Compound, Space group, Case, Functional, Remark, Calculated smallest valence-to-conduction band gap at the same k-point [eV], experiment
CdI2-type SnSe2, -, -2.25% axial strain in the [0001] direction, GW (G0W0 from PBE), -, 1.066, "unstrained SnSe2 (CdI2 type, P-3m1): smallest direct gap 1.97 eV (single crystal, 77 K, allowed direct transitions, optical absorption edge)"
ScSbSe2Te, -, "isolated sheet, biaxial in-plane strain ε = +2%", HSE, -, 1.134, -
SnSiO4, Cmmm, -, GW (G0W0 from LDA), -, 4.279, -
HfSe2, P-3m1, at 2 gigapascals, rev-vdW-DF2, -, 1.359, "HfSe2 (1T, P-3m1) at ambient pressure: smallest direct gap 2.02 eV (reflectivity)"
InAl5P6, P3m1, -, PBE0, -, 3.557, -
CsKBr2, P-3m1, "+1.5% biaxial strain in the (0001) plane, other dimensions held", GW (G0W0 from PBE), -, 6.625, -
In2AlN3, I-4m2, at the lattice parameters of Ga2AlN3, vdW-DF-cx, -, 1.351, -
ZnPbCl6, -, sheet, GGA-PBEsol, -, 1.776, -
CdMg3O4, Cm, -, GGA-PBE, -, 1.818, -
zinc-blende SnC, F-43m, -, GW (G0W0 from PBE), -, 1.330, -
Li2Cu2TiS4, I-42m, -, HSE, -, 2.676, -
CaC2-I, I4/mmm, -, HSE06@PBE, -, 3.766, -
CdS, P63mc, at the lattice parameters of CdSe, GGA-PBEsol, -, 0.788, unstrained CdS (P63mc): band gap 2.41 eV
HfZrO4, R-3m, -, HSE, -, 5.271, -
BiCl3, -, "isolated sheet, uniaxial strain of -1.6% in the sheet plane, transverse to the shortest primitive vector", HSE, -, 4.325, -
GeSi3, P2/m, (001) plane strained biaxially by +2.4%, HSE06@PBE, "doubtful: the step to a band edge, which was taken from another method's bands, may not hold here", 0.465, -
wurtzite CdSe, P63mc, -, PBEsol0, -, 1.926, band gap 1.7 eV (300 K)
Tl2O, -, "isolated sheet, biaxial in-plane strain ε = -1.5%", HSE06@PBE, -, 1.371, -
ZnSiO3, R32, "+4.5% strain along [11-20], no Poisson relaxation", GGA-PBEsol, -, 3.150, -
InGa2PAs2, P3m1, -, LDA, doubtful: the gap is so narrow that the bands may be crossed or inverted, 0.076, -
SiGe5N8, Pm, -1% uniaxial strain along [010], LDA, -, 2.624, -
LiCoPO4, R-3, -, GGA-PBE, not the ground state; doubtful, 0.649, "LiCoPO4 (Pnma): optical gap 4.6 eV (powder, main absorption edge in diffuse reflectance)"
CaSe2, I4/mmm, +1% axial strain in the [001] direction, HSE06@PBE, -, 1.106, -
CdZnGe2O6, R3, -, HSE06@PBE, -, 3.356, -